DFT results

Formula; Symmetry; Case; Theory; Remark; Result; experiment
ZrSnC2; #156; -; PET-OMAD-S (machine-learned potential); -; "shear modulus (Hill average) 50.33 GPa; Young's modulus (Hill average) 134.5 GPa; elastic constant C11 229.4 GPa; elastic constant C12 113.8 GPa; elastic constant C13 91.38 GPa; elastic constant C33 193.2 GPa"; -
SnTiO3; #166; on the lattice of ZnTiO3; HISS; doubtful: a control may not isolate what it is meant to, or may not be quite as described; calculated band gap 1.33 eV; unstrained SnTiO3 (R-3): band gap 1.82 eV (powder, diffuse reflectance)
ordered Cs0.25Rb0.5K0.25H; #65; -; HSE06; -; lowest optical phonon at the zone centre (negative if imaginary) 42.80 cm⁻¹; -
In2Te; #164; -; HSE06; without LO-TO splitting; highest zone-center phonon frequency 111 cm-1; -
ordered In0.8Al0.2N; #119; -; LC-ωPBE; -; calculated band gap 6.07 eV; -
ordered Ba0.8Sr0.2O; #87; -; rigid-ion Morse (force field); without LO-TO splitting; highest zone-center phonon frequency 384 cm-1; -
LaScNi2Al2; P-3m1; -; PBEsol; without LO-TO splitting; highest zone-center phonon frequency 334 cm-1; -
Mg2Cd2STe3; Cm; -; WC; -; lowest optical phonon at the zone centre (negative if imaginary) 29.37 cm⁻¹; -
ZrSe2Br2; C2/m; -3.6% biaxial strain in the (001) plane, other dimensions held; MACE-MPA-0+D3(BJ) (machine-learned potential); -; "energy relative to the unstrained cell 20.92 meV/atom; mean in-plane stress, positive in tension -3.649 GPa"; -
MgPbP2; I-42d; -; r2SCAN; -; "elastic constant C13 44.60 GPa; elastic constant C33 77.16 GPa; elastic constant C44 35.65 GPa; Poisson's ratio (Hill average) 0.300; longitudinal speed of sound in a polycrystal 4.381 km/s; transverse speed of sound in a polycrystal 2.340 km/s"; -
ordered GeS1.5Te0.5; #156; -; BEEF-vdW; -; density of states within about 0.2 eV of the Fermi level 0.370 states/eV per atom; -
CuZn2BS4; #82; -; SevenNet-l3i5 (machine-learned potential); -; "shear modulus (Hill average) 33.58 GPa; Young's modulus (Hill average) 88.00 GPa; elastic constant C11 105.7 GPa; elastic constant C12 62.65 GPa; elastic constant C13 62.92 GPa; elastic constant C33 107.2 GPa"; -
KIn2Cu3P2; #166; -; WC; -; calculated band gap 0.00 eV; -
Ba2HoSbO6; #225; -1.5% biaxial strain in the (001) plane; PBEsol; not the ground state; net magnetic moment 0.40 μB/atom; -
La2SbSe; #123; -; LDA+SOC; -; "density of states within about 0.2 eV of the Fermi level 0.430 states/eV per atom; mean Fermi velocity 6.058 10⁵ m/s"; -
LaPdGa6; P4/mmm; -; optPBE-vdW; doubtful; density of states within about 0.2 eV of the Fermi level 0.351 states/eV per atom; -
WSiC2; #31; -; LDA; -; density of states within about 0.2 eV of the Fermi level 0.493 states/eV per atom; -
MgPdCuGa; #216; -; r2SCAN; -; "density 7.603 g/cm³; mean distance to the nearest neighbour 2.655 Å; lattice constant a 6.132 Å; mean distance from the Pd site to its 8 nearest neighbours 2.655 Å"; -
PdCu4; I4/m; -; HSE06; -; "density of states within about 0.2 eV of the Fermi level 0.245 states/eV per atom; shear modulus (Hill average) 43.08 GPa; Young's modulus (Hill average) 116.9 GPa; elastic constant C11 184.4 GPa; elastic constant C12 104.4 GPa; elastic constant C13 120.8 GPa"; -
ordered Ga0.75Al0.25Sb0.75As0.25; #8; -; LDA; -; calculated band gap 0.00 eV; -
ZrPtNi4; F-43m; at 5 GPa; PBEsol+DMFT; -; "largest lasting moment of a d shell in the paramagnet 0.154 μB; largest instantaneous moment of a d shell 1.023 μB; mass enhancement of the quasiparticles 1.540"; -
KRbAgRhF6; #216; -; WC; -; volume 16.1 Å³/atom; -
BaIn2AgZn; I4mm; -; SevenNet-l3i5 (machine-learned potential); -; bulk modulus 39 GPa; -
δ-Pd2Al3; -; -; PBEsol; -; volume 15.8 Å³/atom; -